First-principles data

Formula	Symmetry	Case	experimental value	Functional	Remark	Result
Co3LuB2	P6/mmm	in the LuOs3B2 lattice	-	DFT-PBE	-	magnetic moment per atom 0.1 Bohr magnetons per atom
Ga4SSe2Te3	-	freestanding sheet	-	DFT-PBE	doubtful	valence band maximum below the vacuum level 4.3 eV
ordered ZnSe0.5Te0.5	P3m1	+2% [0001] uniaxial strain	-	DFT-PBE	-	cell parameter a 4.194 angstrom; unit cell dimension c 7.053 angstrom; mass density 5.213 g/cm³; mean NN distance 2.551 angstrom; d_min(Se–first shell) 2.511 angstrom; maximum first-shell bond length around selenium 2.551 angstrom
boron antimonide	P-6m2	-	-	rev-vdW-DF2	-	shear modulus (VRH average) 28.93 GPa; isotropic Young's modulus in the Voigt–Reuss–Hill (VRH) scheme 72.23 GPa; elastic constant C11 246.0 GPa; elastic constant C12 87.02 GPa; elastic constant C13 0.89 GPa; elastic constant C33 21.08 GPa
InCsI4	Cmmm	-	InCsI4 (P21/c): volume 47.41 Å³/atom (diffraction)	DFT-PBEsol	-	average volume per atom 50 Å^3/atom
GeSi2O6	C222	at 12 GPa	-	rigid-ion Morse (force field)	-	average volume per atom 14 Å^3/atom
PbAu2BaO4	C2/m	-1.5% (001) biaxial strain	-	MACE-MPA-0 (machine-learned potential)	-	average volume per atom 20 Å^3/atom
Al2GaN3	I-4m2	-	-	DFT-PBEsol	-	static dielectric constant 9
BiScO3	R3c	-	-	GW (G0W0 from PBE)	-	calculated smallest direct gap 4.134 eV
ordered Sc0.75Al0.25N	Cmmm	-1.6% (001) biaxial strain	-	PET-OMAD-S (machine-learned potential)	-	lowest ω_opt(Γ) (< 0 if imaginary) 195.9 cm⁻¹
Al3Cu2Pt	P4/mmm	-	-	DFT-PBEsol	-	DOS near EF (about ±0.2 eV) 0.265 states/eV per atom
ordered Ge0.75Si0.25	Pmn2_1	-0.75% [001] uniaxial strain	-	GFN1-xTB (tight binding)	-	average volume per atom 24 Å^3/atom